Pb2B2S5 (P41212): theory against experiment

Volume. Calculations give 20.48 Å³/atom with DFT-r2SCAN. In the lab it is 19.92 Å³/atom (diffraction).